First-principles data

Q: What does GGA-PBEsol give for AlGa2In2PAs4 (Cm)?
A: The electron effective mass m* is 0.04 m₀.

Task: estimate the rev-vdW-DF2 result for WTe2 (R3m).
Answer: electron effective mass m* 0.45 m₀

Q: What does revPBE give for the (0001) ReW3 surface (R-3m) (5.4 Å slab)?
A: The WF is 4.19 eV.

Task: estimate the r²SCAN result for the (010) ordered WGe0.5Si1.5 surface (Amm2) (4.6 Å slab).
Answer: DOS near EF (about ±0.2 eV) 0.626 states/eV per atom

Q: What does DFT-LDA give for V3Sb2 (R-3m)?
A: The formation energy per atom is -0.16 eV atom⁻¹.

Task: estimate the GGA-PBE result for the (110) Li3As surface (Fm-3m) (10.8 Å slab).
Answer: average nearest-neighbour interatomic distance 2.571 Å, vertical distance between the film's topmost and bottommost nuclei 8.961 Å and minimum interatomic distance 2.498 Å

Q: What does MACE-MPA-0 (machine-learned potential) give for Al3ScO6 (R3)?
A: The aggregate shear-wave velocity VS is 5.368 km/s and the θD from the mean sound velocity is 841.1 K.

Q: What does GGA-PBEsol give for a neutral W-on-Ni antisite in NiWO4 (P2/c) (24-atom cell) (remark: not the ground state; doubtful: the moment doesn't fit the electron count, so bands are partly filled on this k-mesh)?
A: The net spin magnetisation per cell is 2.471 μB and the largest on-site spin moment is 1.228 μB.

Task: estimate the r²SCAN result for a neutral Sc-on-Th antisite defect in Sc3ThAs4 (Pm-3m) (periodic cell with 32 atoms).
Answer: DOS near EF (about ±0.4 eV) 0.248 states/eV per atom

Task: estimate the PET-MAD-S 1.6 (machine-learned potential) result for a neutral Rh vacancy defect in RhMo (R-3m) (-1% biaxial strain in the (0001) plane (cubic {111}), 32-atom supercell, Mo-rich conditions).
Answer: formation energy 2.85 eV

Q: What does GGA-PBEsol give for a neutral Zn vacancy defect in ordered Zn0.25Cd0.75S (P-43m) (vs. pure elements, 32 atoms/cell)?
A: The formation energy is 4.25 eV.

Q: What does r²SCANh give for the neutral H interstitial in Li5SbO5 (C2/m) (periodic cell with 44 atoms) (remark: doubtful)?
A: The net spin magnetisation per cell is 0.500 μB and the largest on-site spin moment is 0.153 μB.

Task: estimate the optB86b-vdW result for W substituting for Mo in 2H-MoS2 (P63/mmc) (under +0.75% of biaxial strain in the (0001) plane, 1 in 8) (remark: doubtful: it includes the strain energy of another functional's geometry).
Answer: energy of substitution 0.22 eV

Task: estimate the PET-OMat-S (machine-learned potential) result for a neutral As-on-Sb antisite defect (site 2 of 2) in ordered InAs0.5Sb0.5 (R3m) (vs. pure elements, 32 atoms/cell).
Answer: formation energy -0.26 eV

In experiments on RhSn (P213), a = 5.122 Å.
Task: estimate the DFT-LDA result for RhSn (P213).
Answer: a-axis lattice constant 5.094 Å, calculated density 11.13 g/cm3, average nearest-neighbour interatomic distance 2.667 Å and minimum interatomic distance 2.667 Å

Task: estimate the r²SCAN result for Cu substituting for Zn (site 2 of 2) in Cd2HgZn2S5 (R3m) (1 in 8).
Answer: energy of substitution 1.92 eV

Q: What does DFT-LDA give for a (111) film of Rh (about 11 Å thick)?
A: The WF is 5.57 eV.

Task: estimate the PET-MAD-S 1.6 (machine-learned potential) result for the (010) ordered NbAs0.5P0.5 surface (Imm2) (3.4 Å slab).
Answer: surface energy 1.96 J m⁻²

Q: What does r²SCAN give for SnGeSc2In2Se8 (C222) (remark: doubtful: it includes the strain energy of another functional's geometry)?
A: The formation energy per atom is -0.89 eV atom⁻¹.

Q: What does HSE give for the (0001) B6P surface (R-3m) (7.9 Å slab)?
A: The VBM depth below vacuum is 6.07 eV.

In experiments on LuS (Fm-3m), the volume is 18.85 Å³/atom (diffraction).
Q: What does GGA-PBEsol give for B1 LuS?
A: The atomic volume is 18.7 Å3/atom.

Q: What does DFT-LDA give for the (001) surface of Li2PtF6 (P42/mnm) (13.7 Å film)?
A: The calculated smallest direct gap is 2.348 eV.

Task: estimate the HSE result for the (10-10) ordered Cd0.5Zn0.5S surface (P63mc) (3.5 Å slab).
Answer: calculated bandgap energy 3.14 eV

Task: estimate the PET-MAD-S 1.6 (machine-learned potential) result for Mg3B2S6 (Pnnm).
Answer: atomic volume 18.4 Å3/atom